monoclinic BiSbTe3 (P2/m, monoclinic) by QSGW with the vertex -> QP energy gap at the vertex-corrected QSGW level 0.69 eV, minimum vertical gap E_g,dir at the vertex-corrected QSGW level 0.69 eV
triclinic Ba7PbAs16S32 (P1, triclinic) by HSEsol -> magnetic moment 0.00 Bohr magnetons per atom
orthorhombic Hg3Zn2TeS4 (Imm2, orthorhombic) by DFT-HSE06 -> calculated E_g^dir 0.33 eV, calculated E_g^SOC 0.32 eV
rhombohedral Ba4Cu (R-3m, rhombohedral) by optB86b-vdW -> E_form -0.02 eV atom⁻¹
Ti2WRe (Fm-3m) by DFT-r2SCAN -> ρ 12.59 g/cm³, decomposition energy ΔE_d (compound minus competing phases) 155 meV per atom, cohesion energy 6.35 eV atom⁻¹, N(E_F) 1.40 per eV per atom
CuB2O4 (I-42d) by r2SCAN+U -> volume 8.8 Å³ per atom; vs lab value: volume = 8.82 Å³/atom (diffraction)
Zn2VN3 (Cmc21) by r2SCAN+rVV10 -> shear modulus of elasticity 66 GPa, Young's modulus of elasticity 176 GPa
tetragonal CdBe4Te5 (I-4m2, tetragonal) by DFT-r2SCAN -> shear modulus of elasticity 32 GPa, Young's modulus of elasticity 81 GPa
monoclinic Mg2CdTe3 (Cc, monoclinic) by DFT-HSE06 -> calculated E_g^dir 2.71 eV, calculated E_g^SOC 2.42 eV
rhombohedral CuSiAsTe (R3m, rhombohedral), (11-23) slab by r2SCAN+rVV10 (remark: perhaps lowered by a distortion) -> surface energy per unit area 0.51 J/m²
rhombohedral RaCa6O(PO4)4 (R-3m, rhombohedral) by DFT-r2SCAN -> volume 13.1 Å³ per atom
orthorhombic ErFe5Al7 (Imm2, orthorhombic) by DFT-r2SCAN -> E_form -0.36 eV atom⁻¹
tetragonal MgRuSb (P4/nmm, tetragonal), (001) slab by r2SCAN+rVV10 -> surface energy per unit area 0.80 J/m²
trigonal LiGdTe2 (P3m1, trigonal) by DFT-HSE06 -> calculated E_g^dir 2.66 eV, calculated E_g^SOC 1.50 eV
monoclinic Ti3Al7 (C2/m, monoclinic), (310) slab by DFT-r2SCAN -> workfunction 4.20 eV
ericlaxmanite (Cu4O(AsO4)2), (010) slab, slab: large by RPBE (remark: relaxed again to a b axis 7% longer than its try's) -> energy of hydrogen adsorption with the revised Perdew–Burke–Ernzerhof (RPBE) functional -0.56 eV
CuCdGaS3 (Cm), (010) surface by DFT-r2SCAN (remark: on (010), next to Ga and S) -> energy barrier for H2 dissociation from the molecularly adsorbed state (r²SCAN) 0.82 eV, r2SCAN activation energy for H2 dissociation from the gas phase 0.756 eV, H2 dissociated-state energy with the fragments next to each other (r2SCAN meta-GGA) 0.06 eV, transition-state energy E_TS for dissociative adsorption of H2 (r²SCAN) 0.76 eV
ilmenite-type MgGeO3 (R-3) by DFT-r2SCAN -> magnetic moment 0.00 Bohr magnetons per atom
hexagonal Nb3Se4 (P6_3/m, hexagonal), (10-10) slab, slab: large by the study of adsorption in BEEF-vdW (on RPBE's structures) -> BEEF-vdW ensemble uncertainty in the H adsorption energy 0.09 eV, BEEF-vdW ensemble uncertainty in the Cl adsorption energy 0.13 eV, Bayesian error estimate (BEEF-vdW) for the difference in hydrogen and chlorine adsorption energies 0.09 eV
tetragonal Pt8Ga (I4/mmm, tetragonal) by DFT-r2SCAN -> ρ 19.90 g/cm³, decomposition energy ΔE_d (compound minus competing phases) 8 meV per atom, cohesion energy 5.55 eV atom⁻¹, N(E_F) 1.00 per eV per atom
orthorhombic Ho6Ga2Al (Immm, orthorhombic) by DFT-r2SCAN -> E_form -0.48 eV atom⁻¹
rhombohedral PtSi64 (R-3m, rhombohedral), He_{i} center by DFT-r2SCAN -> E_b of one added He atom -1.05 eV, V(host + one He atom) − V(host) 3.9 Å³, change in total magnetic moment of the cell on adding one He atom 0.00 μB
rhombohedral Sr3Ag2 (R-3, rhombohedral), (0001) slab by DFT-r2SCAN -> surface energy per unit area 0.49 J/m²
Cu2ZrSn (P63/mmc), (10-10) surface by DFT-r2SCAN -> workfunction 4.89 eV